Compound; Symmetry; System; Functional; Result; measured
GdRu3B2; P6/mmm; (21-31) surface; DFT-r2SCAN; WF 3.87 eV; -
(20-25) Ho2FeAl3 surface; R-3m; -; r2SCAN+rVV10; WF 3.46 eV; -
CuMgVO4; Cmcm; -; Boltzmann equation in r2SCAN; average phonon linewidth-to-frequency ratio at room temperature from the Boltzmann transport equation with r2SCAN 12.71 %; -
MgTiN2; I4_1/amd; -; DFT-HSE06; mean atomic volume 9.6 Å^3/atom; -
Mg2ZnP2; P3m1; -; PBEsol, with the gap widened to HSE06's; "high-frequency dielectric constant with the band gap corrected to the HSE06 value 9.8; static dielectric constant ε_0 with a scissor correction to the HSE06 gap 25.4"; -
RbAgCl4; C2/c; -; r2SCAN+rVV10; calculated energy gap 1.36 eV; -
CaAl4O7; C2/c; temperature: 300, mass of: Ca, mass: 87.6; Boltzmann equation in r2SCAN, with Ca's mass set to 87.6; "off-diagonal share of the phonon thermal conductivity at room temperature from r2SCAN Boltzmann transport with one atomic species assigned a different mass 7.26 %; four-phonon contribution to the total scattering rate of heat-carrying phonons at room temperature with one element's mass modified (BTE, r2SCAN) 6.5 %; mean free path above which phonons carry half of the heat at room temperature (Boltzmann transport equation, r²SCAN, altered mass for one element) 42.6 nm; κ_ph,a (300 K, r2SCAN BTE, modified mass for one atomic species) 7.34 W/m·K; b-axis lattice thermal conductivity at room temperature (BTE, r2SCAN) with the atomic mass of one element changed 6.97 W/m·K; κ_L along c at room temperature (r2SCAN BTE, mass of one atomic species changed) 9.98 W/m·K"; -
ScAlB3; R-3m; -; DFT-r2SCAN; "r²SCAN fraction of the positive part of CTE(300 K) compensated by modes with γ_i < 0 0.00 %; mean linear thermal expansion coefficient at room temperature within the full quasi-harmonic approximation (r2SCAN) 7.9 ×10⁻⁶ K⁻¹; isochoric thermal pressure coefficient γ_V over the range 300 to 1000 K from r²SCAN 4.92 MPa/K"; -
Ba2ZnTeO6; Fm-3m; -; DFT-r2SCAN; bulk modulus B_0 133 GPa; Ba2ZnTeO6 (12-layer polytype, R-3m): bulk modulus 108 GPa (powder, synchrotron X-ray diffraction in a diamond anvil cell with neon)
Cd(C5H3O2N2)(N3); P2_1/c; -; r2SCAN+D4; "G 4 GPa; modulus of elasticity in tension 12 GPa"; -
ordered In0.875Al0.125P; F-43m; -; r2SCAN+rVV10; "volumetric mass density 4.52 g/cm3; energy relative to the most stable decomposition products 9 meV atom⁻¹; cohesion energy 3.56 eV per atom"; -
orthorhombic In2Mo3O12; -; -; DFT-HSE06; "calculated minimum vertical gap between the valence and conduction bands 5.66 eV; bandgap calculated with spin–orbit coupling (SOC) 5.62 eV; volumetric mass density 3.68 g/cm3; energy relative to the most stable decomposition products -87 meV atom⁻¹"; -